compound, space group, system, theory, result, measured
KNaTiF6 (potassium sodium titanium fluoride), P312, -, r2SCAN, lattice parameter along the a axis 5.631 Å; lattice constant c 5.372 Å; ρ_calc 2.521 g/cm³; average nearest-neighbor distance ⟨d_NN⟩ 2.008 Å, -
pyrochlore Lu2V2O7, -, at 6 GPa, r2SCAN, lattice parameter along the a axis 9.814 Å; ρ_calc 7.925 g/cm³; average nearest-neighbor distance ⟨d_NN⟩ 1.972 Å; minimum first-shell coordination distance d_min of Lu 2.125 Å; longest Lu–X distance (X = first-shell neighbor) 2.125 Å; relative volume change -2.560 %, Lu2V2O7 (Fd-3m) at ambient pressure: a = 9.937 Å (powder XRD)
Te4Sb3AsCl4, Cm, -3% biaxial strain in the (001) plane, rVV10, lattice parameter along the a axis 12.27 Å; unit-cell edge length b 8.105 Å; lattice constant c 9.382 Å; ρ_calc 4.921 g/cm³; average nearest-neighbor distance ⟨d_NN⟩ 2.788 Å; minimum first-shell coordination distance d_min of Te 2.735 Å, -
HgZn2Se3 (mercury zinc selenide), Cc, -, HSE06, lattice parameter along the a axis 7.162 Å; unit-cell edge length b 12.44 Å; lattice constant c 7.152 Å; ρ_calc 6.276 g/cm³; average nearest-neighbor distance ⟨d_NN⟩ 2.499 Å; conventional unit cell angle β 109.2 deg, -
intermetallic Zr2RuZn, P4/mmm, -, r2SCAN, lattice parameter along the a axis 3.274 Å; lattice constant c 6.666 Å; ρ_calc 8.111 g/cm³; average nearest-neighbor distance ⟨d_NN⟩ 2.840 Å, -
Cs2SeCl4Br2, I4/mmm, -1.5% biaxial strain in the (001) plane, r2SCAN, lattice parameter along the a axis 7.456 Å; lattice constant c 10.46 Å; ρ_calc 3.693 g/cm³; average nearest-neighbor distance ⟨d_NN⟩ 2.750 Å; minimum first-shell coordination distance d_min of Cl 2.426 Å; longest Cl–X distance (X = first-shell neighbor) 2.426 Å, -
CuAl2AsSe2, I-4m2, -, HSE06, lattice parameter along the a axis 3.960 Å; lattice constant c 17.04 Å; ρ_calc 4.355 g/cm³; average nearest-neighbor distance ⟨d_NN⟩ 2.433 Å, -
CuGaI4, I-4, at 0.5 GPa, HSE06, lattice parameter along the a axis 6.285 Å; lattice constant c 11.41 Å; ρ_calc 4.722 g/cm³; average nearest-neighbor distance ⟨d_NN⟩ 2.579 Å; minimum first-shell coordination distance d_min of Ga 2.570 Å; longest Ga–X distance (X = first-shell neighbor) 2.570 Å, "CuGaI4 (I-4) at ambient pressure: a = 6.123, c = 11.497 Å (diffraction)"